- CsErZnTe3 [Cmcm]: PBE0 volume per atom 36.7 Å³ per atom [lab value: volume 35.01 Å³/atom (153 K, diffraction)]
- cubic aluminum phosphide: rVV10 volume per atom 21.0 Å³ per atom
- TiCl$_{4}$ (titanium tetrachloride) [P2$_{1}$/c]: B3LYP (remark: it relaxed far from the starting structure) volume per atom 138.2 Å³ per atom [lab value: volume 29.62 Å³/atom (150 K, diffraction)]
- EuAuSb [P6$_{3}$/mmc]: HSE06 volume per atom 27.6 Å³ per atom [lab value: volume 26.70 Å³/atom (diffraction)]
- BaLa$_{2}$In$_{2}$Se$_{7}$ [Pbam]: PBEsol volume per atom 26.8 Å³ per atom
- Ir2S3 [Pbcn]: OFR2 volume per atom 15.7 Å³ per atom
- chalcopyrite cadmium germanium arsenide: r2SCAN+D3 volume per atom 24.9 Å³ per atom
- fct iron platinum: PBE volume per atom 14.0 Å³ per atom [lab value: volume 13.70 Å³/atom (diffraction)]
- Rb(H$_{2}$SeO$_{3}$)(HSeO$_{3}$) [P2$_{1}$2$_{1}$2$_{1}$]: r2SCAN+D3 volume per atom 13.4 Å³ per atom [lab value: volume 13.74 Å³/atom (diffraction)]
- Cu$_{3}$SbSe$_{4}$ [I$\bar{4}$2m]: PBE volume per atom 23.4 Å³ per atom [lab value: volume 22.59 Å³/atom (diffraction)]
- Nb3Br8 [R-3m]: optB88-vdW volume per atom 26.0 Å³ per atom [lab value: volume 25.64 Å³/atom (diffraction)]
- livingstonite HgSb$_{4}$S$_{8}$: r2SCAN+D4 volume per atom 24.3 Å³ per atom [lab value: volume 24.06 Å³/atom (diffraction)]
- YPtSb [F-43m]: PBE+D3 volume per atom 23.3 Å³ per atom [lab value: volume 23.05 Å³/atom (diffraction)]
- chalcopyrite cadmium silicon arsenide: PBE volume per atom 24.7 Å³ per atom
- Cs$_{2}$ZnGe$_{3}$S$_{8}$ [P2$_{1}$/c]: r2SCAN-L (remark: it relaxed far from the starting structure) volume per atom 28.4 Å³ per atom [lab value: volume 27.55 Å³/atom (293 K, diffraction)]
- plattnerite (lead dioxide): revPBE volume per atom 15.2 Å³ per atom [lab value: volume 13.88 Å³/atom (diffraction)]
- C-type yttrium oxide: LDA volume per atom 14.3 Å³ per atom [lab value: volume 15.07 Å³/atom (298 K, diffraction)]
- alpha-niobium dioxide: vdW-DF-cx volume per atom 11.7 Å³ per atom [lab value: volume 11.72 Å³/atom (diffraction)]
- Ca2InNbO6 [P21/c]: r2SCAN+rVV10 volume per atom 12.4 Å³ per atom [lab value: volume 12.52 Å³/atom (diffraction)]
- strontianite (strontium carbonate): AM05 volume per atom 13.0 Å³ per atom [lab value: volume 12.84 Å³/atom (diffraction)]
- Ni2MnGa [Fm-3m]: r²SCAN volume per atom 12.0 Å³ per atom
- K2O2 [Cmce]: LDA volume per atom 17.3 Å³ per atom [lab value: volume 19.10 Å³/atom (diffraction)]
- yellow-phase CsSnI3 [Pnma]: LDA volume per atom 40.1 Å³ per atom [lab value: volume 43.59 Å³/atom (300 K, diffraction)]
- ThS (thorium monosulfide) [Fm$\bar{3}$m]: PBEsol volume per atom 22.6 Å³ per atom [lab value: volume 22.93 Å³/atom (diffraction)]
- TaCl3 [C2/m]: HSE06+D3 volume per atom 22.4 Å³ per atom [lab value: TaCl3 (Fd-3m): volume 41.17 Å³/atom (diffraction)]
- L10 NbIr: BEEF-vdW volume per atom 16.2 Å³ per atom [lab value: volume 15.68 Å³/atom (diffraction)]
- γ′-trinickel aluminide: r²SCAN volume per atom 11.0 Å³ per atom
- GdSi (gadolinium monosilicide) [Pnma]: PBEsol volume per atom 21.6 Å³ per atom [lab value: volume 22.12 Å³/atom (diffraction)]
- BaSn5 [P6/mmm]: rev-vdW-DF2 volume per atom 30.1 Å³ per atom
- zincospiroffite (Zn$_{2}$Te$_{3}$O$_{8}$): r2SCAN0 volume per atom 14.6 Å³ per atom [lab value: volume 14.82 Å³/atom (diffraction)]
- sillenite Bi$_{12}$GeO$_{20}$: BLYP volume per atom 17.8 Å³ per atom [lab value: volume 15.82 Å³/atom (diffraction)]
- hexagonal Mn$_{3}$Ge [P6$_{3}$/mmc]: B3LYP volume per atom 16.4 Å³ per atom